Computed values

1. Mo2RhAl (space group P4/mmm): DFT-PBEsol volume 14.6 Å³ per atom
2. BaPt2CuAu2 (space group Cccm, no. 66): DFT-r2SCAN volume 19.9 Å³ per atom
3. 2H-strontium nickelate: DFT-r2SCAN volume 11.9 Å³ per atom
4. ordered GeGaBiSe0.75S0.25 (space group P3m1, no. 156): rev-vdW-DF2 volume 28.0 Å³ per atom
5. HfZr2W3N6 (space group P3): PET-MAD-S 1.6 (machine-learned potential) volume 11.7 Å³ per atom
6. Y6AgAuZn4 (space group I4/mmm, no. 139): OFR2 volume 22.2 Å³ per atom
7. W2Mo2S2Te5Se (space group Cm): HSE06+D3 volume 23.1 Å³ per atom
8. CsHg2TlTe3Se (space group P1): DFT-PBEsol volume 37.9 Å³ per atom
9. InAu2Sb (space group Pmmn, no. 59): MACE-MPA-0 (machine-learned potential) volume 23.8 Å³ per atom
10. Ba4Sc2TaSnO12 (space group I4/mmm, no. 139): DFT-PBEsol volume 13.9 Å³ per atom
11. ordered Hf0.25Zr0.25Ti0.5N (space group P4mm, no. 99): DFT-PBEsol volume 10.6 Å³ per atom
12. cubic CaZrF6 (space group Fm-3m): PET-OMAD-S+D3(BJ) (machine-learned potential) volume 19.0 Å³ per atom
13. Mg2Zn3CdSe4Te2 (space group Cm, no. 8): DFT (LDA) volume 25.6 Å³ per atom
14. In4Ga2Sb5P (space group C2, no. 5): DFT-HSE06 volume 25.4 Å³ per atom
15. Rb2PdF6 (space group Fm-3m, no. 225): DFT-r2SCAN volume 17.3 Å³ per atom [lab value: volume 17.48 Å³/atom (diffraction)]
16. ordered SbSe1.5S0.5 (space group Cm, no. 8): HSE06+D3 volume 26.9 Å³ per atom
17. δ-Al3Ni2: DFT-PBEsol volume 13.5 Å³ per atom
18. NaSc2NbN4 (space group Fmm2, no. 42): DFT-r2SCAN volume 11.6 Å³ per atom
19. InGaAl3P5 (space group R3m): PET-OMat-S (machine-learned potential) volume 21.9 Å³ per atom
20. Sc3RuGa2Al3 (space group P-62m, no. 189): SG4 volume 17.3 Å³ per atom
21. orthorhombic lanthanum yttriate (space group Pnma, no. 62): MACE-MPA-0 (machine-learned potential) volume 15.5 Å³ per atom
22. HgZnO2 (space group R-3m): SevenNet-0 (machine-learned potential) volume 14.2 Å³ per atom
23. UGeTe (space group I4/mmm, no. 139): MACE-MPA-0 (machine-learned potential) volume 24.7 Å³ per atom [lab value: volume 24.73 Å³/atom (diffraction)]
24. CaPb2Te3 (space group P-3m1, no. 164): DFT-HSE06 volume 34.1 Å³ per atom